## Ba2PbF6 in Immm, +0.8% biaxial strain in the (010) plane
MS-B86bl results
energy relative to the unstrained cell: 0.493 meV/atom
mean in-plane stress, positive in tension: 0.753 GPa

## AgGaTe2 in I-42d
SOGGA results
calculated smallest direct gap: 0.342 eV
experimental value: band gap = 1.15 eV

## Ga3AlN2As2 in Cm
DFT-r2SCAN results
density of states within about 0.2 eV of the Fermi level: 0.102 states/eV per atom

## TaVAl2 in P4/mmm
DFT-PBEsol results
elastic constant C44: 120.1 GPa
Drude plasma energy (mean over directions): 4.728 eV
Drude plasma energy (in the basal plane): 4.060 eV
Drude plasma energy (along c): 5.840 eV
resistivity times mean free path, ρλ (mean over directions): 11.44 10⁻¹⁶ Ω m²
resistivity times mean free path, ρλ (in the basal plane): 13.39 10⁻¹⁶ Ω m²

## Na2LiInBr2Cl4 in P1, uniaxial ε_[100] = +1.6%, ε⊥ = 0
r²SCAN+D3(BJ)-ATM results
mean electronic relative permittivity: 2.705
long-wavelength refractive index (mean over directions): 1.645

## V4WRu in Cmmm, (001) plane strained biaxially by -3%, remaining dimensions unchanged
DFT-PBEsol results
remark: without LO-TO splitting
highest zone-center phonon: 367 cm-1

## YCo2Sn in I4/mmm, using the YRh2Sn cell parameters
DFT-HSE06 results
density of states within about 0.2 eV of the Fermi level: 0.373 states/eV per atom
spin polarisation near the Fermi level: -55.01 %
largest spin moment on one atom: 1.842 μB

## ZnCdAs2O7 in Cc
HISS+SOC results
remark: doubtful: the cell and its end members may not have kept one structure
energy of mixing from Zn2As2O7 and Cd2As2O7 in the C2/c structure: 12.38 meV/atom

## RuNi2Cu in P-6m2, uniaxial [1-100] strain of -1.5%
DFT-PBEsol results
volume: 11.5 Å³/atom

## LaIrGeN in P4/nmm
DFT-PBEsol results
formation energy: -0.94 eV/atom

## full-Heusler MnCo2Al, biaxially strained by +0.8% in the (001) plane
DFT-PBEsol results
volume: 11.2 Å³/atom

## CsScBiH in P3m1
DFT-r2SCAN results
static dielectric constant: 9.5